CsNaLiSb [R3m] | GGA-PBEsol | E_form -0.5 eV per atom
Cl1 H1 K2 S1 [#11] | r2SCAN meta-GGA (remark: without LO-TO splitting) | ω_max(Γ) 2667 1/cm
scheelite-type YVO4 [#88] | SG4 (remark: without LO-TO splitting) | ω_max(Γ) 828 1/cm [expt.: highest zone-centre phonon = 829 cm⁻¹ (Raman)]
B2 Nb4 S1 Sn1 [#187] | GGA-PBEsol | minimum optical phonon frequency ω_min at the Γ point (imaginary modes negative) 91.78 1/cm | basal-plane resistivity due to electron-phonon scattering at 300 K 16.71 μΩ-cm | c-axis ρe-ph at 300 K 31.73 μΩ-cm | total EPC strength λ 0.334 | mean free path of electrons at 300 K 7.577 nm
Pd1 Sn1 Te2 [#166] | PET-OMAD-S (machine-learned potential) | E_form -0.3 eV per atom
Cd3 Li1 O4 Rb1 [#8], uniaxially strained by -0.5% along [010] | HSE06 hybrid DFT | atomic volume 16 Å3/atom
Au2 In1 [#227] | MACE-MPA-0 (machine-learned potential) | minimum optical phonon frequency ω_min at the Γ point (imaginary modes negative) -39.24 1/cm
Ba2 Bi1 K1 O5 [#71] | GGA-PBEsol (remark: without LO-TO splitting) | ω_max(Γ) 545 1/cm
Bi1 Hg1 O1 S1 [#5] | TASK | electron effective mass m* 0.37 m0
InGa4N5 [Imm2] | r2SCAN meta-GGA | density 6.317 g/cm3 | mean nearest-neighbour distance 1.966 Å | unit-cell parameter a 3.246 Å | length of lattice vector b 16.32 Å | c 4.602 Å | mean distance d_avg of the 4 nearest atoms from the Ga site 1.961 Å
Ga1 Hf4 In1 N2 [#187] | GGA-PBEsol | minimum optical phonon frequency ω_min at the Γ point (imaginary modes negative) 54.65 1/cm | basal-plane resistivity due to electron-phonon scattering at 300 K 21.59 μΩ-cm | c-axis ρe-ph at 300 K 60.41 μΩ-cm | total EPC strength λ 0.322 | mean free path of electrons at 300 K 7.826 nm
Bi1 Cs1 K1 Sc1 Se4 [#10] | r2SCAN meta-GGA | E_form -1.4 eV per atom
Au1 Ga1 S1 Se1 [#24], at the lattice parameters of AgGaSSe | GGA-PBEsol | minimum optical phonon frequency ω_min at the Γ point (imaginary modes negative) -36.20 1/cm
Ge1 Mg1 S3 Se1 Zn1 [#1] | HSE06 hybrid DFT | calculated energy gap 3.1 eV
Ir1 Ru1 Si2 Y1 [#119] | GGA-PBEsol | C33 290.9 GPa | C44 95.19 GPa | intraband plasma frequency ωp (isotropic average) 4.944 eV | basal-plane Drude plasma energy ħω_p 4.235 eV | intraband plasma energy for polarisation parallel to the c axis 6.121 eV | orientation-averaged ρλ product 14.13 10⁻¹⁶ Ω m²
Ga1 Ir2 Zr1 [#123] | GGA-PBEsol | incompressibility 228 GPa
ordered Sn0.25Si0.75 [#8] | CAM-B3LYP | atomic volume 23 Å3/atom
TiZrB2 [Amm2] | r2SCAN meta-GGA | ρ(300 K) 27 μΩ-cm
Al2 Ca1 S4 [#97] | PET-OMAD-S (machine-learned potential) | polycrystalline shear modulus in the Voigt-Reuss-Hill approximation 24.65 GPa | VRH Young's modulus 61.79 GPa | C11 58.14 GPa | C12 28.99 GPa | C13 20.17 GPa | C33 139.2 GPa
InGa4Sb5 [R3m], at 3 GPa | HSE06 hybrid DFT | calculated minimum direct band gap 0.741 eV
La1 O8 Ta2 Y1 [#5] | SG4 | atomic volume 13 Å3/atom
WC-type MoC, +1% (10-10) biaxial strain | sX-LDA | calculated energy gap 0.0 eV [expt.: unstrained MoC (phase not stated): band gap = 0 eV (a metal, no gap)]
zincblende ZnO, under uniaxial strain of -2.4% in the [110] direction, other dimensions fixed | optB86b-vdW (remark: without LO-TO splitting) | ω_max(Γ) 402 1/cm [expt.: ZnO (P63mc): highest zone-centre phonon = 552 cm⁻¹ (the silent B1 mode, at 10 K, by inelastic neutron scattering, on a single crystal)]
Sc2Pt4Cu2B [I4/mmm] | DFT-LDA (remark: doubtful: it includes the strain energy of another functional's geometry) | E_form -0.7 eV per atom
Al3 Ba1 Zn1 [#107] | HSE06 hybrid DFT | minimum optical phonon frequency ω_min at the Γ point (imaginary modes negative) 104.8 1/cm
B2 Rh1 Ru2 Sc1 [#65] | revTPSS (remark: doubtful: it includes the strain energy of another functional's geometry) | E_form -0.5 eV per atom
Al1 Ga3 P2 Sb2 [#156], uniaxially strained by -1% along [11-20] | optPBE-vdW | electronic DOS in a window of about ±0.2 eV centered on the Fermi energy 0.052 states/eV per atom | E(ε) − E(0) 0.710 meV per atom | uniaxial tensile stress (negative in compression) -0.851 GPa
Ag1 Ba2 F1 O2 [#166] | DFT-LDA | calculated minimum direct band gap 2.729 eV
Al1 As5 Ga2 In2 [#119], (001) biaxial strain, ε∥ = +1.6%, ε⊥ = 0 | GGA-PBEsol (remark: without LO-TO splitting) | ω_max(Γ) 344 1/cm
F4 Mn1 Rb2 [#139] | r2SCAN meta-GGA (remark: not the ground state) | minimum optical phonon frequency ω_min at the Γ point (imaginary modes negative) 72.29 1/cm
Ga2 Mg1 Sr1 Zn1 [#119], pressure: 3 GPa | r2SCAN meta-GGA | electronic DOS in a window of about ±0.2 eV centered on the Fermi energy 0.379 states/eV per atom
As1 Bi1 Te3 [#8] | rVV10 (remark: doubtful) | mh* (harmonic average over directions) 0.354 m0